Computed values

| Crystal | Space group | Case | Functional | Remark | Result | experiment |
|---|---|---|---|---|---|---|
| LiNbO3 | R3m | - | PBE | - | energy of formation -2.54 eV/atom | LiNbO3 (R3c): formation enthalpy = -1338 kJ/mol, or -2.774 eV/atom |
| CuHf | Pm-3m | - | PBEsol | - | bulk modulus 138 GPa | - |
| B2 CoFe | Pm-3m | - | MEAM (force field) | - | shear modulus (Hill average) 83.08 GPa; Young's modulus (Hill average) 220.8 GPa; elastic constant C11 254.4 GPa; elastic constant C12 195.7 GPa; elastic constant C44 161.3 GPa; Poisson's ratio (Hill average) 0.329 | - |
| IrO2 | - | two-dimensional crystal | r2SCAN | - | density of states within about 0.2 eV of the Fermi level 0.845 states/eV per atom; mean in-plane Young's modulus of the sheet 136.2 N/m | - |
| FeCoAs2 | Pmn21 | biaxially strained by -1.2% in the (001) plane | PBE | doubtful | density of states within about 0.2 eV of the Fermi level 0.332 states/eV per atom | - |
| wurtzite SiGe | - | - | GW (G₀W₀@PBE) | - | calculated band gap 0.80 eV | Si0.5Ge0.5 (alloy, amorphous): optical gap = 1.43 eV (film, hydrogenated a-Si,Ge:H, about 50 at.% Ge, magnetron sputtered, Tauc plot) |
| Au2ZnGeS4 | I-42m | - | PBEsol | - | volume 20.7 Å³/atom | - |
| Al4PN3 | P-43m | - | HSEsol | doubtful: the step to a band edge, which was taken from another method's bands, may not hold here | calculated band gap 0.49 eV | - |
| CdMg5Se6 | P3m1 | - | PBEsol | - | calculated band gap 1.74 eV | - |
| CdGa | Pnma | - | LDA | - | density of states within about 0.2 eV of the Fermi level 0.355 states/eV per atom | - |
| α-GaN | - | biaxially strained by +1% in the (0001) plane | r2SCAN | - | volume 11.5 Å³/atom | unstrained GaN (P63mc): volume = 11.52 Å³/atom (diffraction) |
| CaPbC2O6 | R-3 | - | PBEsol | - | bulk modulus 75 GPa | - |
| CdHgS2 | P3m1 | +2.4% biaxial strain parallel to (10-10), zero out-of-plane strain | PBEsol | - | lowest optical phonon at the zone centre (negative if imaginary) 35.45 cm⁻¹ | - |
| Mg3Co5O8 | P3m1 | - | PBEsol | not the ground state | density 4.517 g/cm³; mean distance to the nearest neighbour 1.939 Å; lattice constant a 3.211 Å; lattice constant c 20.41 Å; mean distance from the Co site to its 4 nearest neighbours 1.948 Å | - |
| Pb4Sn3S5Se2 | R3m | biaxially strained by -3% in the (0001) plane | PBE | - | strain normal to the (0001) plane 2.995 % | - |
| Ge2Bi2Se5 | Cm | - | r2SCAN | - | density 6.275 g/cm³; mean distance to the nearest neighbour 2.649 Å; lattice constant a 12.95 Å; lattice constant b 5.792 Å; lattice constant c 9.103 Å; β of the conventional cell 132.0 ° | - |
| HfNiGeSi | Pm | +2.4% biaxial strain in the (001) plane | PBE | - | lattice constant a 6.275 Å; lattice constant b 3.141 Å; lattice constant c 6.580 Å; density 8.652 g/cm³; mean distance to the nearest neighbour 2.477 Å; shortest distance from Si to its first shell of neighbours 2.334 Å | - |
| LiBiO3 | R-3c | biaxially strained by -2% in the (0001) plane | PBEsol | - | lattice constant a 5.296 Å; lattice constant c 14.51 Å; density 7.462 g/cm³; mean distance to the nearest neighbour 1.912 Å; shortest distance from Li to its first shell of neighbours 1.864 Å; longest distance from Li to its first shell of neighbours 1.864 Å | - |
| IrCuAl6 | P-6m2 | - | LDA | - | volume 15.0 Å³/atom | - |
| MgSnO2 | P4mm | - | r2SCAN+D3(BJ) | - | calculated band gap 1.72 eV | - |
| HfSi3O8 | C2 | +1.6% uniaxial strain along [001] | PBE | - | longest distance from Hf to its first shell of neighbours 1.943 Å; mean transverse strain -0.084 % | - |
| Sc2Ga2YN5 | I-4m2 | - | PBEsol | - | density 4.723 g/cm³; mean distance to the nearest neighbour 2.050 Å; lattice constant a 3.377 Å; lattice constant c 23.94 Å; mean distance from the Y site to its 4 nearest neighbours 2.218 Å | - |
| Sc2GaAl2N5 | R3m | - | PET-OMAD-S (machine-learned potential) | - | lowest optical phonon at the zone centre (negative if imaginary) 67.03 cm⁻¹ | - |
| Hg2SeTe | P3m1 | - | PBE+D3(BJ) | - | volume 32.3 Å³/atom | - |
| PdAg5Sn2 | Pmm2 | - | MACE-MPA-0 (machine-learned potential) | without LO-TO splitting | top optical phonon 139 cm-1 | - |
| Sc2InGaO6 | R3 | ε = +3% along [1-100], all other strain components zero | PBEsol | - | calculated smallest direct gap 3.038 eV | - |
| trigonal Te | P3121 | - | PET-MAD-S 1.6+D3(BJ) (machine-learned potential) | - | lowest optical phonon at the zone centre (negative if imaginary) 85.95 cm⁻¹ | - |
| Mg2Hg3Te5 | Imm2 | sheared by +0.75% between the [100] and [010] axes | PBEsol | - | hole mass (harmonic mean over directions) 0.103 m_e; energy relative to the unstrained cell 0.046 meV/atom; shear stress 0.057 GPa | - |
| Pt2GeSi | Pmn21 | - | r2SCAN+SOC | - | density of states at the Fermi level 0.218 states/eV per atom | - |
| Cu | Fm-3m | - | PBE | - | volume 12.0 Å³/atom | volume = 11.81 Å³/atom (diffraction) |
| CsBe2BO3F2 | R32 | - | r2SCAN | without LO-TO splitting | top optical phonon 1298 cm-1 | - |
| 2H-WSe2 | P63/mmc | +3% biaxial strain in the (0001) plane | GFN1-xTB (tight binding) | without LO-TO splitting | top optical phonon 298 cm-1 | unstrained WSe2 (P63/mmc): highest zone-centre phonon = 310 cm⁻¹ (resonant Raman scattering) |